Simulation summary

1. Mg3MnNi2 in Fd-3m: DFT-PBE net magnetic moment 0.57 μB per atom
2. Cs3CoBr5 in I4/mcm, (001) biaxial strain, ε = -1%: DFT-PBE net magnetic moment 0.33 μB per atom
3. Fe3C2Ge in P63/mmc: DFT-PBE net magnetic moment 0.31 μB per atom
4. B2 VFe, (001) biaxial strain, ε = -1%: DFT (LDA) net magnetic moment 0.35 μB per atom [experiment: unstrained VFe (Pm-3m): net moment 0.41 μB/atom (roughly)]
5. Sr2NiWO6 (strontium nickel tungstate) in Fm-3m, using the Ba2NiWO6 cell parameters: DFT (r2SCAN) net magnetic moment 0.20 μB per atom
6. MgNiTi2O6 in R3, (0001) biaxial strain, ε = +2%: PBEsol+U net magnetic moment 0.20 μB per atom
7. VNiSi in F-43m, +4.5% biaxial (111) strain at constant perpendicular cell length: DFT (LDA) net magnetic moment 0.32 μB per atom
8. Ni in Fm-3m: DFT-PBE net magnetic moment 0.67 μB per atom [experiment: saturation moment per atom 0.62 μB (fcc)]